Calculated properties

Compound & Symmetry & Case & observed & Method & Remark & Result \\
\hline
Cd2BaCs2Se4 & C2/m & +3.6% uniaxial strain along [100], other dimensions held & - & DFT-HSE06 & - & calculated E_g^dir 2.355 eV \\
PdCaH4 & Immm & - & - & PET-OMAD-S (machine-learned potential) & doubtful: it relaxed to a cell whose proportions differ from the given one's by over 8% & average volume per atom 10 Å³/atom \\
Ta4GeC2P & P-6m2 & - & - & DFT-r2SCAN & - & bulk resistivity at room temperature 22 uOhm cm \\
Al2InNAs2 & Imm2 & - & - & r2SCAN+SOC & - & average volume per atom 20 Å³/atom \\
WMoS2Se2 & P-6m2 & - & - & HSE06+D3(BJ) & - & formation energy per atom -0.9 eV atom⁻¹ \\
Fr5HF4 & I4/m & - & - & PET-MAD-S 1.6 (machine-learned potential) & - & Voigt–Reuss–Hill shear modulus 9.50 GPa; Hill-averaged Young's modulus 25.00 GPa; stiffness matrix element C11 36.04 GPa; stiffness matrix element C12 15.47 GPa; stiffness matrix element C13 14.84 GPa; stiffness matrix element C33 42.07 GPa \\
Nb5Ta & Cmmm & on the lattice of TaMo5 & - & DFT-PBEsol & without LO-TO splitting & ω_max(Γ) 248 cm⁻¹ \\
Mg3Cd2ZnO6 & Amm2 & - & - & r2SCAN+rVV10 & - & lowest zone-centre optic mode frequency (negative when imaginary) 39.16 cm⁻¹ \\
Mg2TeS & P-4m2 & - & - & MS2 & doubtful: it includes the strain energy of another functional's geometry & ΔH_mix relative to MgTe (F-43m) and MgS (F-43m) 54.16 meV/atom \\
Hf2Zr2SeS4Te3 & Pm & - & - & r2SCAN+D3(BJ) & - & mean interatomic distance between sulfur and its 3 nearest neighbouring atoms 2.556 angstrom; mean interatomic distance between selenium and its 3 nearest neighbouring atoms 2.669 angstrom \\
BAlAs2 & Pmm2 & +1.5% biaxial strain in the (001) plane & - & DFT-r2SCAN & - & strain energy E_s 4.468 meV/atom; mean in-plane stress (negative in compression) 2.601 GPa \\
CsIS2O & Cm & - & - & r2SCAN+D3(BJ)-ATM & - & largest normal-mode wavenumber at the simulation cell's Brillouin-zone center 753.6 cm⁻¹ \\
SnZnRb2Te4 & I-42m & - & - & DFT-PBEsol & - & average volume per atom 34 Å³/atom \\
MgCu2GeS2Te2 & Fmm2 & - & - & SevenNet-l3i5 (machine-learned potential) & without LO-TO splitting & ω_max(Γ) 310 cm⁻¹ \\
defect stannite Ga2ZnSe4 & I-42m & - & band gap 2.44 eV (defective stannite, single crystal, 0 K, temperature-dependent optical absorption) & N12 & - & calculated E_g 1.2 eV \\
CdSbP & C2 & +0.5% uniaxial strain along [100] & - & DFT-HSE06 & - & longest Cd–neighbour distance in the first coordination sphere 2.949 angstrom; ⟨ε_⊥⟩ -0.157 % \\
AlGa3PAs3 & R3m & - & - & DFT-HSE06 & - & lowest zone-centre optic mode frequency (negative when imaginary) 54.21 cm⁻¹ \\
BiSbSTe2 & P2/m & - & - & DFT (LDA) & - & formation energy per atom -0.3 eV atom⁻¹ \\
α-V2O5 & Pmmn & +1.5% uniaxial strain along [010] & V2O5 (Pmmn): a = 11.51, c = 4.37 Å (single crystal, on the paper's own axes); unstrained V2O5 (Pmmn): density 3.36 g/cm³ (293 K) & DFT-r2SCAN & - & a 3.520 angstrom; b lattice parameter 11.69 angstrom; c-axis length 4.318 angstrom; calculated density 3.399 g/cc; average nearest-neighbour interatomic distance 1.686 angstrom; minimum first-shell distance around V 1.574 angstrom \\
RhNa2CsCl6 & R-3 & - & - & DFT (LDA) & - & calculated E_g^dir 1.833 eV \\
In2Ti6N & Fm-3m & - & - & DFT-PBEsol & doubtful & bulk resistivity at room temperature 544 uOhm cm \\
CuScCl4 & I-4 & on the lattice of CuInCl4 & - & DFT-HSE06 & doubtful: it relaxed to a cell whose proportions differ from the given one's by over 8% & calculated E_g^dir 4.059 eV \\
Nd3LaBa4N4 & I4mm & - & - & DFT-PBEsol & - & average volume per atom 29 Å³/atom \\
AlPO4 & I-4 & - & - & MN12-SX & - & calculated E_g^dir 7.237 eV \\
SnGe7Si4 & P1 & +1.6% biaxial strain in the (001) plane & - & DFT-PBEsol & - & lowest zone-centre optic mode frequency (negative when imaginary) 60.54 cm⁻¹ \\
Al2GaInN4 & R-3m & +1% biaxial strain in the (0001) plane & - & PET-OMat-S (machine-learned potential) & - & strain energy E_s 3.266 meV/atom; mean in-plane stress (negative in compression) 5.234 GPa \\
Au4TiSc3 & P4/mmm & - & - & DFT-PBEsol & - & average volume per atom 18 Å³/atom \\
RaCd2P2 & P-3m1 & - & - & DFT-r2SCAN & - & calculated density 6.350 g/cc; average nearest-neighbour interatomic distance 2.816 angstrom; a 4.455 angstrom; c-axis length 7.803 angstrom; average distance from the P site to its 4 nearest neighbors 2.701 angstrom \\
Co4Zn & I4/m & at 12 GPa & - & DFT-r2SCAN & - & magnetic moment per atom 1.4 μB/atom \\
MoNb5 & Cmmm & - & - & PET-OMat-S (machine-learned potential) & - & lowest zone-centre optic mode frequency (negative when imaginary) 111.7 cm⁻¹ \\
HfGeSe4 & I4_1/a & - & - & HISS & - & average volume per atom 22 Å³/atom \\
CuTa2Zr2 & I4/mmm & - & - & DFT-r2SCAN & - & formation energy per atom 0.0 eV atom⁻¹ \\